{"formula": "B2 UBi", "xc": "r²SCAN+rVV10", "plasma energy [eV]": 1.89, "Fermi-surface rms average of vF [×10⁵ m/s]": 3.21, "ρ·λ [×10⁻¹⁶ Ω m²]": 52.1, "degree of spin polarization of the current [%]": -33}
{"formula": "CsP15", "sg": "P-1, triclinic", "xc": "r²SCAN+rVV10", "average volume per atom [Å³ per atom]": 24.8}
{"formula": "NaAg2(HF2)F2", "sg": "Fmm2, orthorhombic", "xc": "r²SCAN shifted to the HSE06 gap", "RI at 589 nm (along a)": 1.64, "nb(589 nm)": 1.54, "nc(589 nm)": 1.61}
{"formula": "Ba2RuO3", "sg": "Immm, orthorhombic", "xc": "r²SCAN shifted to the HSE06 gap", "calculated E_onset − Eg [eV]": 0.03, "direct absorption edge (α = 10 μm⁻¹) [eV]": 1.54, "direct optical absorption coefficient α at λ = 589 nm [per μm]": 19, "ideal solar cell efficiency η (thickness L = 0.5 μm, direct absorption) [%]": 32.1}
{"formula": "Ca2MgPtO6", "sg": "P21/c, monoclinic", "xc": "HSE06 hybrid DFT", "largest unsigned sphere-projected magnetic moment among platinum sites [μ_B]": 0.65, "largest unsigned sphere-projected magnetic moment among oxygen sites [μ_B]": 0.19}
{"formula": "Y2NiIr2", "sg": "Immm, orthorhombic", "xc": "r2SCAN meta-GGA", "imaginary part of the interband dielectric function at 0.5 eV": 64, "imaginary part of the interband dielectric function at 0.75 eV": 46, "imaginary part of the interband dielectric function at 1 eV": 32, "imaginary part of the interband dielectric function at 1.25 eV": 31, "imaginary part of the interband dielectric function at 1.5 eV": 26, "imaginary part of the interband dielectric function at 2 eV": 20}
{"formula": "Ba4SrTe5", "sg": "R-3m, rhombohedral", "xc": "r²SCAN+rVV10 shifted to the HSE06 gap", "calculated E_onset − Eg [eV]": 0.48, "direct absorption edge (α = 10 μm⁻¹) [eV]": 2.93, "direct optical absorption coefficient α at λ = 589 nm [per μm]": 0.00, "ideal solar cell efficiency η (thickness L = 0.5 μm, direct absorption) [%]": 6.0}
{"formula": "Ge2ON2", "sg": "Cc, monoclinic", "xc": "r2SCAN meta-GGA", "shortest Ge–O bond length [Å]": 1.76, "shortest Ge–N bond length [Å]": 1.83}
{"formula": "Ta2PdS5", "sg": "C2/m, monoclinic", "xc": "r2SCAN meta-GGA", "elastic stiffness C11 [GPa]": 73.9, "elastic stiffness C12 [GPa]": 30.4, "elastic stiffness C13 [GPa]": 18.7, "elastic stiffness C22 [GPa]": 218, "elastic stiffness C23 [GPa]": 43.1, "elastic stiffness C33 [GPa]": 177}
{"formula": "La3In", "sg": "I4/mmm, tetragonal", "xc": "r2SCAN meta-GGA", "E_f [eV per atom]": -0.37}
{"formula": "Ti2Pt2InSb", "sg": "I-42d, tetragonal", "xc": "r2SCAN meta-GGA", "m* of holes parallel to the (001) plane [m_e]": 1.4, "hole effective mass along c [m_e]": 1.5}
{"formula": "La2Co2Ga", "sg": "Immm, orthorhombic", "xc": "r2SCAN meta-GGA", "ρλ along the worst axis [×10⁻¹⁶ Ω m²]": 30.7}
{"formula": "RbHoO2", "sg": "R-3m, rhombohedral", "xc": "r2SCAN meta-GGA", "elastic stiffness C11 [GPa]": 204, "elastic stiffness C12 [GPa]": 56.0, "elastic stiffness C13 [GPa]": 37.1, "elastic stiffness C33 [GPa]": 163, "elastic stiffness C44 [GPa]": 35.2, "elastic stiffness C14 [GPa]": 6.9}
{"formula": "Rb2CuCl3F", "sg": "Amm2, orthorhombic", "xc": "r²SCAN+U+rVV10", "magnetization M [μB per atom]": 0.00}
{"formula": "Ag2Cr2O7", "sg": "C2/m", "xc": "r2SCAN meta-GGA", "average volume per atom [Å³ per atom]": 14.4, "observed": "Ag2Cr2O7 (P-1): volume 13.74 Å³/atom (diffraction)"}
{"formula": "NaEuIrH6", "sg": "F-43m, cubic", "xc": "r2SCAN meta-GGA", "average volume per atom [Å³ per atom]": 11.1}
{"formula": "BaZnCo2F8", "sg": "P-1, triclinic", "xc": "r²SCAN+U", "electron effective mass along a direction 20° from [1−11] [m_e]": 0.83, "electron effective mass along a direction 16° from [111] [m_e]": 1.0, "electron effective mass along a direction 19° from [10−1] [m_e]": 1.2}
{"formula": "ThNi2Si2", "sg": "I4/mmm, tetragonal", "xc": "r2SCAN meta-GGA", "400–700 nm absorption cross section per volume of a sphere in water in the small-particle limit [μm²/μm³]": 17, "700–1350 nm absorption cross section per volume of a sphere in water in the small-particle limit [μm²/μm³]": 7.8}
{"formula": "CaRhZn2Ga", "sg": "Imm2, orthorhombic", "xc": "r2SCAN meta-GGA", "ρλ along the worst axis [×10⁻¹⁶ Ω m²]": 15.9}
{"formula": "Ca3Rh2Ga3", "sg": "Pnma, orthorhombic", "xc": "r2SCAN meta-GGA", "shortest Rh–Ga bond length [Å]": 2.46, "shortest Ca–Ga bond length [Å]": 2.96, "shortest Ca–Rh bond length [Å]": 3.06}
{"formula": "Ca3Al2N4", "sg": "P212121, orthorhombic", "xc": "r2SCAN meta-GGA", "shortest Al–N bond length [Å]": 1.83, "shortest Ca–N bond length [Å]": 2.31}
{"formula": "Mg4AgSn", "sg": "C2/c, monoclinic", "xc": "r2SCAN meta-GGA", "width of the energy range where the principal components of Re ε differ in sign [eV]": 0.00, "average interband ε₂ between 800 and 2500 nm": 62}
{"formula": "MgPtGa4", "sg": "Cmcm, orthorhombic", "xc": "r2SCAN meta-GGA", "width of the energy range where the principal components of Re ε differ in sign [eV]": 0.00, "average interband ε₂ between 800 and 2500 nm": 57}
{"formula": "Mg2Au9Zn3", "sg": "C222, orthorhombic", "xc": "r2SCAN meta-GGA", "average volume per atom [Å³ per atom]": 17.6}
{"formula": "Ag2Ga3", "sg": "P-3m1, trigonal", "xc": "r2SCAN meta-GGA", "silver electric field gradient (Vzz) [×10²¹ V/m²]": 1.33, "EFG asymmetry parameter η at the Ag site": 0.00}
{"formula": "Ca3AgIn3Si2", "sg": "P-62m", "xc": "r2SCAN meta-GGA", "mean net atomic charge of Ca from Bader analysis [e]": 1.36, "mean net atomic charge of Ag from Bader analysis [e]": -0.92, "mean net atomic charge of In from Bader analysis [e]": -0.13, "mean net atomic charge of Si from Bader analysis [e]": -1.39}
{"formula": "Ti6PdAs2", "sg": "P-62m, hexagonal", "xc": "r2SCAN meta-GGA", "spectral reflectance R(λ) at 450 nm [%]": 50, "spectral reflectance R(λ) at 550 nm [%]": 54, "spectral reflectance R(λ) at 633 nm [%]": 59, "spectral reflectance R(λ) at 650 nm [%]": 60}
{"formula": "YMn6Si6", "sg": "P6/mmm, hexagonal", "xc": "r2SCAN meta-GGA", "⟨V_Bader⟩(Y) [Å3]": 13.2, "⟨V_Bader⟩(Mn) [Å3]": 11.4, "⟨V_Bader⟩(Si) [Å3]": 15.5}
{"formula": "In4As3Te", "sg": "I-42m, tetragonal", "xc": "r²SCAN+rVV10", "width of the energy range where the principal components of Re ε differ in sign [eV]": 0.00, "average interband ε₂ between 800 and 2500 nm": 1.6}
{"formula": "Cs2ScPuBr6", "sg": "Fm-3m, cubic", "xc": "HSE06 hybrid DFT", "calculated smallest direct gap [eV]": 1.27}
{"formula": "ScIn3F6", "sg": "I4/m", "xc": "r2SCAN meta-GGA", "average volume per atom [Å³ per atom]": 18.4}
{"formula": "Ni3PtSi4", "sg": "Pmm2, orthorhombic", "xc": "r2SCAN meta-GGA", "⟨V_Bader⟩(Ni) [Å3]": 11.7, "⟨V_Bader⟩(Pt) [Å3]": 19.0, "⟨V_Bader⟩(Si) [Å3]": 10.9}